Simulation summary

calcium telluride (CaTe) (Pm-3m, #221) by HSE → calculated band gap 0.4 eV; vs expt.: CaTe (Fm-3m): optical gap = 4.1 eV
SrSeO3 (Pnma, #62) by HSE → calculated band gap 5.3 eV
lanthanum plutonium fluoride (LaPu2F11) (Ibam, #72) by r2SCAN+U → calculated band gap 2.4 eV
La3MnGaSe7 (P63) by HSE → calculated band gap 2.6 eV
sodium thallium holmium iodide (Na2TlHoI6) (R3, #146) by HSE (remark: 4f levels left out) → calculated band gap 3.8 eV
lanthanum gold germanide (La2Au6Ge3) (P-62m, #189) by HSE → calculated band gap 0.0 eV
CeHBr2 (R3m, #160) by HSE → calculated band gap 4.2 eV
plutonium tantalum oxide (PuTa2O7) (C2/m, #12) by r2SCAN+U → calculated band gap 2.0 eV
francium promethium selenide (FrPmSe2) (R-3m, #166) by r2SCAN+rVV10 (remark: 4f levels left out) → calculated band gap 2.1 eV
K3NaCu2H6 (P-3m1) by r²SCAN → calculated band gap 1.7 eV
K8Br5Cl3 (R-3m, #166) by HSE → calculated band gap 5.8 eV
SrBiBS4 (P21/m) by r²SCAN → calculated band gap 2.0 eV
K2Au2USe4 (C2/m) by HSE → calculated band gap 1.2 eV
lanthanum yttrium telluride (LaY5Te6) (C2/m, #12) by r2SCAN+rVV10 → calculated band gap 0.0 eV
Ba6Ag2Al intermetallic (Immm, #71) by r²SCAN → calculated band gap 0.0 eV
lanthanum copper silicide (La8CuSi2) (C2/m, #12) by r²SCAN → calculated band gap 0.0 eV
Ta2Ru3Sn2 intermetallic (R3m, #160) by GW (G₀W₀@r2SCAN) → calculated band gap 0.6 eV
CaBi2O(BO3)2 (Pnma) by HSE → calculated band gap 4.4 eV
Y6Cu5 intermetallic (Immm, #71) by r²SCAN → calculated band gap 0.0 eV
copper magnesium oxide (Cu2Mg7O9) (P-1, #2) by HSE → calculated band gap 3.6 eV
YRuO3 (Pnma) by HSE → calculated band gap 1.8 eV; vs expt.: band gap = 0.07 eV (temperature dependence of resistivity)
sodium zinc antimonide (NaZn4Sb3) (P63/mmc, #194) by HSE → calculated band gap 0.0 eV
Sr5Ca2 intermetallic (C2/m, #12) by r²SCAN → calculated band gap 0.0 eV
NH4La(C2O4)2 (P21/c) by r2SCAN+rVV10 → calculated band gap 3.6 eV
lanthanum dysprosium oxide (La3DyO6) (R-3, #148) by HSE (remark: 4f levels left out) → calculated band gap 5.3 eV
C2H4N8O2Zn (C2/c) by HSE → calculated band gap 5.6 eV
TlAs4O6I (P6/mmm, #191) by HSE → calculated band gap 3.7 eV
Ag2Ta2P6O21 (P63/m, #176) by HSE → calculated band gap 3.4 eV
Cu2BeSiS4 (I-42m) by HSE → calculated band gap 2.7 eV
potassium zinc phosphide (KZn4P3) (R-3m, #166) by GW (G₀W₀@r2SCAN) → calculated band gap 1.3 eV
platinum silver boride (Pt3AgB) (R-3m, #166) by r²SCAN → calculated band gap 0.0 eV
CoSI (C2/m, #12) by HSE → calculated band gap 1.4 eV